B3 BeSe; LDA; V/N: 16 Å³ per atom
cubic Ag [Fm$\bar{3}$m], at 2 GPa; EAM (force field); V/N: 17 Å³ per atom [measured: Ag (Fm-3m) at ambient pressure: volume 16.87 Å³/atom (diffraction)]
trigonal Pb$_{2}$MgSeTe$_{2}$ [P$\bar{3}$m1]; PET-OMat-S (machine-learned potential); V/N: 31 Å³ per atom
monoclinic TaNbO$_{5}$ [Pm], at 6 GPa; PET-MAD-S 1.6+D3(BJ) (machine-learned potential); V/N: 13 Å³ per atom
NbWMo [P3m1], -1% biaxial strain in the (0001) plane; PET-OMat-S (machine-learned potential); V/N: 17 Å³ per atom
orthorhombic W$_{2}$TiMoSe$_{8}$ [Pmm2], at 1 GPa; r2SCAN+D3(BJ); V/N: 20 Å³ per atom
WTeMoO9 [P3m1]; PBEsol; V/N: 14 Å³ per atom
Cd5STe4 [R3m]; LDA; V/N: 31 Å³ per atom
CoNiO3 [R-3], -3% biaxial strain in the (0001) plane; CHGNet 0.3.0 (machine-learned potential); V/N: 9 Å³ per atom
GaAlP2 [P3m1], at 8 GPa; PET-OMAD-S (machine-learned potential); V/N: 19 Å³ per atom
α-cristobalite GeO$_{2}$, -0.5% uniaxial strain along [110]; SevenNet-0 (machine-learned potential); V/N: 16 Å³ per atom [measured: unstrained GeO2 (P42/mnm): volume 9.21 Å³/atom (diffraction)]
rhombohedral Ga$_{3}$Al$_{2}$Sb$_{5}$ [R3m], -1.5% uniaxial strain along [1-100]; LDA; V/N: 28 Å³ per atom
hexagonal AgSn$_{2}$ [P6/mmm]; r²SCAN; V/N: 24 Å³ per atom
wurtzite ZnSe, at 2 GPa; PET-OMAD-S (machine-learned potential); V/N: 22 Å³ per atom [measured: ZnSe (P63mc) at ambient pressure: volume 22.39 Å³/atom (diffraction)]
monoclinic Al$_{6}$P$_{3}$As$_{2}$Sb [C2]; PBEsol; V/N: 23 Å³ per atom
orthorhombic W$_{3}$MoRu$_{2}$ [Amm2], at 16 GPa; PBEsol; V/N: 14 Å³ per atom
Al4TeSeS2 [P3m1, No. 156]; LDA; V/N: 24 Å³ per atom
orthorhombic Ti$_{2}$SiGe$_{3}$ [C222]; PBEsol; V/N: 15 Å³ per atom
tetragonal BiNbO$_{4}$ [I$\bar{4}$m2], at 20 GPa; SevenNet-l3i5 (machine-learned potential); V/N: 15 Å³ per atom [measured: BiNbO4 (P-1) at ambient pressure: volume 13.55 Å³/atom (diffraction)]
trigonal Ga$_{3}$AlAs$_{4}$ [P3m1]; PET-MAD-S 1.6 (machine-learned potential); V/N: 23 Å³ per atom
tetragonal W$_{6}$RhPt [P4/mmm], -1% biaxial strain in the (001) plane; MACE-MPA-0 (machine-learned potential); V/N: 16 Å³ per atom
TiPtSi2 [Pmmm], -1.2% uniaxial strain along [010]; PBEsol; V/N: 14 Å³ per atom
PbFCl-type SrFBr, -3% uniaxial strain along [110]; r²SCAN; V/N: 22 Å³ per atom
cubic Li$_{2}$TaNbO$_{6}$ [Fm$\bar{3}$m], at 5 GPa; PBEsol; V/N: 12 Å³ per atom
trigonal Y$_{3}$InGa$_{2}$N$_{6}$ [P3m1]; r²SCAN; V/N: 15 Å³ per atom
cubic GaBi [Pm$\bar{3}$m]; PBE; V/N: 26 Å³ per atom
hexagonal MgSiN$_{2}$ [P$\bar{6}$m2]; LDA; V/N: 13 Å³ per atom
cubic perovskite CaTiO$_{3}$; r²SCAN; V/N: 12 Å³ per atom [measured: CaTiO3 (Pnma): volume 11.18 Å³/atom (diffraction)]
hcp Ru [P63/mmc], -1.2% biaxial strain in the (11-20) plane; MACE-MPA-0 (machine-learned potential); V/N: 14 Å³ per atom [measured: unstrained Ru (P63/mmc): volume 13.57 Å³/atom (diffraction)]
rhombohedral Zr$_{3}$TiN$_{4}$ [R$\bar{3}$m], -3% biaxial strain in the (0001) plane; PET-OMat-S (machine-learned potential); V/N: 11 Å³ per atom
cubic Mg$_{3}$Lu [Pm$\bar{3}$m]; PBE+U; V/N: 25 Å³ per atom
trigonal AlB$_{5}$N$_{4}$As$_{2}$ [P3m1]; rVV10; V/N: 11 Å³ per atom